compound; space group; method; incompressibility [GPa]; measured
VPd12; Im-3, #204; DFT-HSE06; 162; -
LaZnGe; I-4m2; MACE-MPA-0 (machine-learned potential); 66; -
Hf2Ni4ZnGa; P-3m1, #164; DFT-PBEsol; 172; -
MgAg3ZnGa; P21/m; DFT-PBEsol; 89; -
Hf3TiNi2Si4; Amm2; DFT-PBEsol; 171; -
SrInGaO4; Imma, #74; DFT-HSE06; 140; -
Ni7Si3; C2/m, #12; PET-OMat-S (machine-learned potential); 199; -
Pt4Pd5Zn; Pmmm, #47; DFT-PBEsol; 229; -
BeZnSnGeP4; I-4, #82; PET-OMAD-S (machine-learned potential); 78; -
RhNi3Al4; P4/mmm, #123; PET-OMat-S (machine-learned potential); 165; -
Sn4GeS4Se6; Cm, #8; PET-MAD-S 1.6+D3(BJ) (machine-learned potential); 38; -
ScVO4; P2/c; DFT-PBEsol; 161; ScVO4 (zircon, I41/amd): bulk modulus 178 GPa (300 K, high-pressure powder XRD)
Cs2ScAgF6; Fm-3m, #225; DFT-r2SCAN; 50; -
SbGaO3; Cm, #8; DFT-PBEsol; 81; -
Mo4Cr3WMn4Al4; P-43m, #215; SevenNet-0 (machine-learned potential); 184; -
V11Co; Immm, #71; MEAM (force field); 158; -
Pd2Bi; Cmc21, #36; PET-MAD-S 1.6 (machine-learned potential); 110; -
KCo2Se2; I4/mmm, #139; MACE-MPA-0 (machine-learned potential); 37; -
YLuCl2F4; I4/mmm, #139; PET-MAD-S 1.6 (machine-learned potential); 65; -
HfZrN2; P-6m2; PET-MAD-S 1.6 (machine-learned potential); 224; -
InAl4As3Sb2; Cm, #8; PET-OMat-S+D3(BJ) (machine-learned potential); 61; -
In3Bi3Se3S5; P1, #1; PET-OMAD-S (machine-learned potential); 51; -
ScCo2Al; Pm-3m, #221; DFT-PBEsol; 158; -
Hf4SeSTe6; P3m1, #156; rev-vdW-DF2; 26; -
TiRh2Fe; C2/m, #12; DFT-PBEsol; 203; -
Ti3VB4; Cm, #8; MACE-MPA-0 (machine-learned potential); 221; -
Cs4Mg2SnSi; Amm2; BEEF-vdW; 10; -
Co3PtCu8Al2; Pm, #6; MACE-MPA-0 (machine-learned potential); 141; -
Mn3Cr5Fe3Si5; R3m; MACE-MPA-0 (machine-learned potential); 170; -
Co3PdZr2Si4; C222; DFT-r2SCAN; 191; -
HfPtZn; Cmcm, #63; DFT-PBEsol; 176; -
Ni6AgBi; P4/mmm, #123; DFT-PBEsol; 176; -